At the r2SCAN with HSE06 band edges level, Si_Cu in Tb3CuSiSe7 (P6_3) (remark: further charges may be stable) shows a zero phonon line (electron capture at charge +2) of 1.36 eV, a relaxation energy (electron capture at charge +2) of 0.27 eV, a mean phonon energy (electron capture at charge +2) of 26 meV, a lower bound on the Huang Rhys factor (electron capture at charge +2) of 10.5, a classical barrier to nonradiative capture (electron capture at charge +2) of 1.09 eV and an emission peak if radiative (electron capture at charge +2) of 1.09 eV.

At the r2SCAN with HSE06 band edges level, N_Se in Ag2BiSbSe4 (Imma) (site 8h at 0 0.0 0.25, in the growth that favours it most) shows a formation energy with Fermi level at valence band top (charge 0) of 2.96 eV and a formation energy with Fermi level at valence band top (charge -1) of 2.96 eV.

At the r2SCAN with HSE06 band edges level, V_Mg in MgScGaO4 (Imma) (remark: further charges may be stable) shows an emission width at 300 K (electron capture at charge -1) of 0.68 eV.

According to r2SCAN with HSE06 band edges, Sc on Cu's site in SrCuScS3 (Cmcm) (in the growth that favours it most) (remark: further charges may be stable) has a formation energy with Fermi level in mid gap of 1.99 eV.

At the r²SCAN level, a (112)-oriented surface of SrRh2F11 (I4/mcm) (F-terminated, with 2 F, 2 F and Rh beneath, from the bulk band edges) shows an electron affinity of 7.88 eV.

At the HSE06 level, an Y_Hf-In_Hf pair in baddeleyite-type hafnia shows a metastable transition level above valence band (-1/-2) of 0.82 eV and a metastable transition level below conduction band (-1/-2) of 4.86 eV.

At the HSE06 level, a (10-11)-oriented surface of Ca3Mg2Cu2Sb4 (P-3m1) (Cu-terminated, with Sb, Ca, Mg and Sb beneath, from the bulk band edges) shows an ionization potential of 3.57 eV.

According to r2SCAN+rVV10 with HSE06 band edges, La_Bi in rhombohedral bismuth triiodide (R-3) (in equilibrium with the phases into which the crystal would decompose) (remark: further charges may be stable) has a formation energy with Fermi level at valence band top (charge 0) of 0.35 eV, a formation energy with Fermi level at valence band top (charge -1) of 3.23 eV and a formation energy with Fermi level at valence band top (charge -2) of 6.02 eV.

According to r2SCAN with HSE06 band edges, Mg_Al in GaAlN2 (Pmc2_1) (remark: further charges may be stable) has a transition level above valence band (0/-1) of 0.77 eV and a transition level below conduction band (0/-1) of 3.61 eV.

According to r2SCAN on a learned potential's paths, diffusion of interstitial magnesium in MgPd5P (P4/mmm) (path: the easiest that leads in all three directions) has a migration barrier in all three directions of 2.81 eV.

At the r2SCAN+rVV10 with HSE06 band edges level, Se_As in Sr3Si2As4 (C2/c) (site 8f at 0.24 0.43 0.25) shows a transition level above valence band (+1/0) of 1.47 eV and a transition level below conduction band (+1/0) of 0.03 eV.

According to HSE06, a (100)-oriented surface of Ca3MnFe2O8 (P2_1) (terminated by 2 O, with O beneath, from the bulk band edges) has an electron affinity of 3.85 eV.

At the r²SCAN level, a (10-10)-oriented surface of CaNi2Si (P6_3/mmc) (terminated by a half layer of CaNi2, with CaNi2 beneath) shows a work function of 3.52 eV.

At the r²SCAN level, Heusler Ni2MnSb (Fm-3m) shows a volume of 13.7 Å³ per atom. Experimentally, it has a volume of 13.50 Å³/atom (diffraction).

According to HSE06, Ca on Si's site in 4H-SiC (P63mc) (site 2a at 0 0 0) has a zero phonon line (hole capture at charge -2) of 1.61 eV, a relaxation energy (hole capture at charge -2) of 0.40 eV, a mean phonon energy (hole capture at charge -2) of 65 meV, a lower bound on the Huang Rhys factor (hole capture at charge -2) of 6.1, a classical barrier to nonradiative capture (hole capture at charge -2) of 0.92 eV and an emission peak if radiative (hole capture at charge -2) of 1.21 eV.

According to r2SCAN with HSE06 band edges, Li_Zn in Mg3ZnO4 (Pmmm) (in the growth that favours it most) (remark: further charges may be stable) has a formation energy with Fermi level in mid gap of -0.82 eV.

According to r²SCAN, a (10-1)-oriented surface of CaWB3 (P2_1/m) (WB-terminated, with B beneath and, on the other side, B-terminated, with Ca beneath) has a mean surface energy of 2.01 J/m² and a mean tensile surface stress averaged over directions of 0.3 N/m.

According to r²SCAN, a self-trapped hole in stannite CuZn2InS4 (I-42m) (remark: no self-trapped carrier was found) has a trapping energy of 0.00 eV.

According to r2SCAN with HSE06 band edges, O_P in AlGeP (P3m1) (site 1c at 2/3 1/3 0.41, in the growth that favours it most) has a formation energy with Fermi level in mid gap of 2.38 eV.

At the RPA+ on HSE06's orbitals level, diffusion of interstitial phosphorus in hafnium silicate (zircon-type, singly negative) (remark: this method missed its lab check) shows a migration barrier (along [0 0 1]) of 0.96 eV.

According to r2SCAN+U, a random alloy of Ta2V0.667Ni0.333O6 (P42/mnm) has an energy of formation of -2.95 eV per atom.

At the HSE06 level, a (10-11)-oriented surface of BaSr2O3 (P-3m1) (terminated by a half layer of Ba, with O beneath, from the bulk band edges) shows an electron affinity of -0.21 eV.

At the r2SCAN with HSE06 band edges level, Rh_Cu in delafossite CuRhO2 (R-3m) (in the growth that favours it most) (remark: further charges may be stable) shows a formation energy with Fermi level at valence band top (charge +1) of 0.39 eV, a formation energy with Fermi level at valence band top (charge 0) of 1.15 eV and a formation energy with Fermi level at valence band top (charge -1) of 2.66 eV.

According to r²SCAN, neutral V_Nd in neodymium oxyselenide (P-3m1) (Nd-rich) has a defect formation energy of 10.67 eV.

According to r2SCAN+U, a (31-1)-oriented surface of InVF4 (C2/c) (F-terminated, with F and F beneath, from the bulk band edges) has an ionization potential of 5.14 eV.

At the r²SCAN level, neutral V_O in corundum-type Mg4Nb2O9 (site 6f at 0.29 0 0.25, O-rich) shows a unrelaxed formation energy of 6.25 eV and a change of net moment of 0.0 μB.

According to r²SCAN, a (100)-oriented surface of Cu2As (P4/nmm) (terminated by a half layer of Cu2As, with Cu2As beneath) has an outer atoms move out from slab middle (As) of -0.04 Å.

At the r2SCAN with HSE06 band edges level, Ge_Al in MgTiIrAl (F-43m) shows a transition level above valence band (+1/0) of 1.61 eV and a transition level below conduction band (+1/0) of 0.01 eV.

At the r²SCAN level, a (110)-oriented surface of CoIrP (F-43m) (CoIrP-terminated, with CoIrP beneath) shows a work function of 4.90 eV.

According to r2SCAN+rVV10, CuC4NH3I (P-1) has an energy of formation of -0.04 eV per atom.

At the HSE06 level, a V_O-F_O pair in zircon (ZrSiO4) (remark: the host may rearrange around F_O(-1)) shows a binding energy (positive if they attract) (Fermi level at the host's own trapped electron's level) of 0.10 eV.

At the r2SCAN with HSE06 band edges level, Na_i in tetragonal zirconium dioxide (in the growth that favours it most) (remark: further charges may be stable) shows a formation energy with Fermi level at valence band top (charge +1) of -1.58 eV and a formation energy with Fermi level at valence band top (charge 0) of 3.66 eV.